DFT results

At the DFT-r2SCAN level, Bi2Mo3O12 (space group P21/c, #14) shows a bulk modulus of 53 GPa.

According to DFT-r2SCAN, RuO2 (space group I4/m, #87) has a formation energy of -1.1 eV/atom. Measurements on RuO2 (P42/mnm) find a formation enthalpy of -305.1 kJ/mol (298 K, Kubaschewski thermochemical tables).

According to DFT-r2SCAN, the (110) face of Ga2MoO6 (space group P42/mnm, #136) has a surface energy of 0.6 J/m2.

At the DFT-r2SCAN level, the (112) face of IrPt3Si2 (space group P-4m2, #115) shows a work function of 5.1 eV.

At the DFT-HSE06 level, LiMg4CoF12 (space group P21212, #18) shows a theoretical band gap of 4.0 eV.

At the DFT-r2SCAN level, the (110) face of ordered Mg0.5Zn0.5O (space group P4/mmm, #123) shows an ionization potential of 4.6 eV.

According to DFT-r2SCAN, BeAl2SnN4 (space group Pmc21) has a formation energy of -1.0 eV/atom.

At the DFT-HSE06 level, beta-Ba2TiO4 shows a theoretical band gap of 5.7 eV.

At the DFT-r2SCAN level, the (10-1) face of Ba24HgHf5O34(O2) (space group P1, #1) (remark: may be polar) shows a surface energy of 0.8 J/m2.

At the DFT-r2SCAN level, Ti3N4 (space group C2/m, #12) shows a density of 4.46 g/cm³, an energy above competing phases of 65 meV/atom and a cohesive energy of 6.38 eV/atom.

At the DFT-r2SCAN level, BaRuO3 (space group R-3m) shows a shear modulus of 28 GPa and a Young's modulus of 78 GPa.

According to r²SCAN+rVV10, the (001) face of SiTe2 (space group Fdd2, #43) has a surface energy of 0.3 J/m2.

According to DFT-r2SCAN, Tl2WO6 (space group Aea2) has an energy of a vacancy of O in a face of -0.51 eV.

At the DFT-r2SCAN level, the (10-11) surface of Pt4CuB2 (space group P-3m1) shows a surface energy of 1.3 J/m2.

At the DFT-r2SCAN level, ZrCu2Zn (space group Fm-3m, #225) shows a magnetic moment of 0.0 μB/atom.

According to DFT-r2SCAN, the (150) face of Nb2AuN (space group Cmcm, #63) has a work function of 3.8 eV.

At the PET-MAD level, Tc9Al8Ge10 (space group I4mm, #107) (temperature: 1600) shows a difference between the largest and the smallest expansion along the cell's axes, from 300 K to 1600 K, in dynamics under a universal potential of 5.4 10⁻⁶/K.

According to DFT-r2SCAN, NbNiB (space group Cmcm) has a volume of 11 Å³/atom. Experiment gives NbNiB (Cmcm) a volume of 11.41 Å³/atom (diffraction).

At the DFT-r2SCAN level, the (031) surface of Mo3Ge2Si4 (space group Immm) shows a work function of 5.0 eV.

At the DFT-HSE06 level, Sr5V3O13 (space group P-6) shows a theoretical band gap of 3.7 eV.

According to DFT-r2SCAN, the (100) face of Pt6Al3Ge2Si (space group P21, #4) has a work function of 4.4 eV.

At the r²SCAN+rVV10 level, Ga2Al4As6H (space group P1, #1) shows a magnetic moment of 0.0 μB/atom.

At the DFT-r2SCAN level, Zr4Ta2Pd16Ga7 (space group P4/mmm, #123) shows a density of 10.50 g/cm³, an energy above competing phases of 72 meV/atom, a cohesive energy of 4.93 eV/atom and a states at Fermi level of 0.41 per eV per atom.

At the DFT-r2SCAN level, the (10-11) face of TaNb4S4 (space group R3m, #160) (remark: on the first side of (10−11), next to Nb and Ta) shows an energy of H2's fragments side by side in r2SCAN of -1.33 eV.

According to DFT-r2SCAN, Nb15VMn16 (space group Fm-3m) has a formation energy of 0.0 eV/atom.

According to DFT-r2SCAN, Al2WO6 (space group P42/mnm) has an electronic permittivity by r2SCAN of 4.49.

At the DFT-r2SCAN level, BaSiC3 (space group R-3m) shows a bulk modulus of 105 GPa.

At the RPBE level, the (0001) face of WPd2Ag (space group P63/mmc, #194) shows an adsorption energy of OH by RPBE of 0.63 eV.

According to AMSET in r²SCAN with spin-orbit coupling, TlAg6Cu6Al11S24 (space group C2, #5) (temperature: 300, carriers: electrons, doping: 19) has a mobility of electrons at 300 K by AMSET of 52 cm²/(V s), a Seebeck coefficient with 10¹⁹ electrons per cm³ at 300 K by AMSET of -205 μV/K and a peak power factor with electrons at 300 K by AMSET of 2.4 μW/(cm K²).

According to the study of a defect (r²SCAN, along one configuration coordinate), Sn_Sb in MgSb2S4 (space group Pnma, #62) has a defect's Huang-Rhys factor of 17.9.

At the DFT-r2SCAN level, the (111) face of Cr3Be3C (space group Fd-3m, #227) shows a surface energy of 2.4 J/m2.

At the an optimally tuned hybrid with spin-orbit coupling level, HfAs2O7 (space group P21/c) shows a theoretical band gap of 7.8 eV.